Computed values

| crystal | symmetry | system | measured | functional | remark | result |
|---|---|---|---|---|---|---|
| trigonal Br1 Hg1 Li1 S1 | P3m1 | - | - | DFT (r2SCAN) | - | mean electron mass 0.10 electron masses |
| rhombohedral Al2 In3 P2 Sb3 | R3m | - | - | SevenNet-0+D3(BJ) (machine-learned potential) | - | elastic constant C44 8.54 GPa; Poisson's ratio (Hill average) 0.383; Vickers hardness (empirical estimate) 2.010 GPa; longitudinal speed of sound in a polycrystal 3.793 km/s; transverse speed of sound in a polycrystal 1.652 km/s; elastic Debye temperature 182.7 K |
| Li2BeSnTe4 | I-4 | - | - | hybrid DFT (HSE06) | - | calculated smallest direct gap 2.168 eV |
| Be2RuH6 | Fm-3m | - | - | r2SCAN+D3(BJ) | doubtful | mean electron mass 0.72 electron masses |
| ZrAl3-type Pd3In | I4/mmm | - | - | hybrid DFT (HSE06) | - | volume 16 Å³ per atom |
| ZrTi2NbN4 | R3m | - | - | DFT (r2SCAN) | - | energy of formation -1.7 eV per atom |
| orthorhombic Co2 Si2 W1 | Fmmm | - | - | AM05 | - | density of states within about 0.4 eV of the Fermi level 0.749 states/eV per atom |
| orthorhombic ScTaO4 (scandium tantalate) | Cmc2_1 | - | - | DFT-PBEsol | - | volume 13 Å³ per atom |
| tetragonal Au1 Pd3 | I4/mmm | (100) in-plane biaxial strain of -1.5% | - | SCAN+rVV10 | - | volume 15 Å³ per atom |
| CaZn4Se5 | I-4m2 | - | - | DFT-PBEsol | - | hole mass (harmonic mean over directions) 0.683 m_e |
| orthorhombic Al4 As3 Ga1 P2 | Imm2 | - | - | DFT (LDA) | - | energy of formation -0.5 eV per atom |
| rhombohedral Ba1 Cd1 O6 Se2 | R-3 | in the BaSrSe2O6 lattice | - | r2SCANh+SOC | - | calculated smallest direct gap 5.018 eV |
| KTaAs2 | I-42d | -0.8% biaxial strain in the (001) plane | - | hybrid DFT (HSE06) | - | calculated band gap 1.0 eV |
| monoclinic Ag3 Al1 Sn2 Sr6 | C2 | under uniaxial strain of -1% in the [001] direction | - | hybrid DFT (HSE06) | - | volume 34 Å³ per atom |
| MgNbVO2F8 | Cm | - | - | PET-OMat-S+D3(BJ) (machine-learned potential) | - | lowest optical phonon at the zone centre (negative if imaginary) 51.40 cm⁻¹ |
| rhombohedral K1 La1 S1 Se1 | R3m | - | - | DFT-PBEsol | - | bulk modulus 37 GPa |
| AlVO4 | P2/c | - | - | DFT (r2SCAN) | - | volume 9 Å³ per atom |
| tetragonal I4 Mn1 Rb2 | I4/mmm | (001) in-plane biaxial strain of -0.75% | - | DFT (r2SCAN) | - | highest zone-centre vibration of the computed cell 156.0 cm⁻¹; largest spin moment on one atom 4.565 μB; energy relative to the unstrained cell 0.409 meV/atom; mean in-plane stress, positive in tension -0.205 GPa |
| triclinic I2 Li1 | P-1 | - | - | DFT-PBEsol | - | calculated band gap 1.5 eV |
| tetragonal Ca4 Pb1 Se4 Te1 | I4/m | - | - | DFT-PBEsol | - | volume 27 Å³ per atom |
| zinc blende boron nitride | - | under uniaxial strain of +1.2% in the [001] direction | unstrained BN (F-43m): volume = 5.91 Å³/atom (diffraction) | DFT-PBEsol | - | volume 6 Å³ per atom |
| trigonal Hf1 Nb1 O6 Y1 | P-31c | - | - | DFT (r2SCAN) | - | energy of formation -3.5 eV per atom |
| rhombohedral Al3 Ni1 W2 | R-3m | - | - | DFT (r2SCAN) | - | density of states within about 0.2 eV of the Fermi level 0.396 states/eV per atom |
| ScSbO4 | P21/c | - | - | r2SCAN+D3(BJ) | - | static permittivity 15 |
| Ti2ZnGa | I4/mmm | on the lattice of Ti2ZnSn | - | WC+SOC | - | density of states within about 0.2 eV of the Fermi level 1.041 states/eV per atom; mean Fermi velocity 3.177 10⁵ m/s |
| triclinic As1 B2 K6 P2 Sb1 | P1 | - | - | DFT-PBEsol | - | bulk modulus 18 GPa |
| orthorhombic C1 Mo2 N2 Nb2 | Imm2 | - | - | DFT (LDA) | - | volume 11 Å³ per atom |
| Pb3CdS4 | C2/m | - | - | DFT (LDA) | without LO-TO splitting | top optical phonon 247 cm⁻¹ |
| trigonal Li2 S3 Se1 Ta2 | P3m1 | - | - | DFT-PBEsol | - | elastic constant C13 41.20 GPa; elastic constant C33 130.3 GPa; elastic constant C44 50.99 GPa; Poisson's ratio (Hill average) 0.214; longitudinal speed of sound in a polycrystal 4.841 km/s; transverse speed of sound in a polycrystal 2.921 km/s |
| orthorhombic perovskite bismuth indate | Pna2_1 | (001) in-plane biaxial strain of +1.2% | unstrained BiInO3 (Pna21): volume = 13.99 Å³/atom (diffraction) | DFT (r2SCAN) | - | volume 14 Å³ per atom |
| rock salt tin telluride | - | (111) in-plane biaxial strain of +2% | - | PBEsol+SOC | - | lowest optical phonon at the zone centre (negative if imaginary) -31.74 cm⁻¹ |
| monoclinic CsNO2 (cesium nitrite) | C2 | - | CsNO2 (cubic, Pm-3m): formation enthalpy = -369.4 kJ/mol (298 K) | hybrid DFT (HSE06) | - | energy of formation -0.9 eV per atom |